Simulation summary

DFT-PBEsol run on HfSiCSn (R3m) finished: volume = 18.4 Å³ per atom
DFT-r2SCAN run on Ti₂RhCuAl₂ (P6̄m2) finished: volume = 14.6 Å³ per atom
DFT-PBEsol run on AgCu₂AsTe₄ (I4̄2m) finished: volume = 27.2 Å³ per atom
DFT-r2SCAN run on InGaAl₄N₃P₃ (Cm), -3% uniaxial strain along [100] finished: volume = 15.6 Å³ per atom
PET-OMAD-S (machine-learned potential) run on InAl4P5 (R3m), +1% biaxial strain in the (0001) plane finished: volume = 21.7 Å³ per atom
DFT-HSE06 run on InAu₂Sb (R3̄m) finished: volume = 23.0 Å³ per atom
vdW-DF-C09 run on MnSe (Cmc2₁) finished: volume = 23.6 Å³ per atom; vs measured: MnSe (P63mc): volume 24.70 Å³/atom (diffraction)
DFT-PBEsol run on AgNiSn (P4₂/mmc) finished: volume = 17.8 Å³ per atom
PET-MAD-S 1.6 (machine-learned potential) run on In₇P₂As₂Sb₃ (I4̄m2) finished: volume = 30.2 Å³ per atom
DFT-HSE06 run on La₃CuAl₃Si₂ (P6̄2m) finished: volume = 22.1 Å³ per atom
AM05 run on AuCu₇ (Fm3̄m) finished: volume = 12.2 Å³ per atom
DFT-PBEsol run on CuO (R3m) finished: volume = 11.0 Å³ per atom; vs measured: CuO (C2/c): volume 10.13 Å³/atom (diffraction)